First-principles data

crystal  symmetry  system  measured  functional  remark  result
HfW2MoN2  P4mm, tetragonal  -  -  SevenNet-0 (machine-learned potential)  -  volume per atom 12.6 A^3/atom
Sc3Ga2AlN6  Cm, monoclinic  at 4 GPa  -  r²SCAN  -  a 11.26 Å; unit-cell edge length b 3.354 Å; unit-cell edge length c 7.667 Å; mass per unit volume 4.444 g/cm3; average nearest-neighbor distance 1.958 Å; d_min(N–first shell) 1.839 Å
hexagonal Co2Ge  P6_3/mmc, hexagonal  -  -  LDA  -  volume per atom 10.9 A^3/atom
YScSn  I4/mmm, tetragonal  -  -  PET-OMat-S (machine-learned potential)  -  volume per atom 26.7 A^3/atom
BC8 Sn  -  -  Sn (I41/amd): volume 27.06 Å³/atom (298 K, diffraction)  GFN1-xTB (tight binding)  -  volume per atom 30.0 A^3/atom
Li3V3NiO8  C2, monoclinic  -  -  PBE+U  -  a 10.16 Å; unit-cell edge length b 5.957 Å; unit-cell edge length c 5.923 Å; conventional unit cell angle β 124.2 deg
TiTa8AlC6  P-6m2, hexagonal  -  -  RPBE  doubtful: it includes the strain energy of another functional's geometry  formation energy from the elements -0.57 eV/atom
Cd3S2Se  P3m1  -  -  GGA-PBEsol  -  calculated minimum direct energy gap 0.687 eV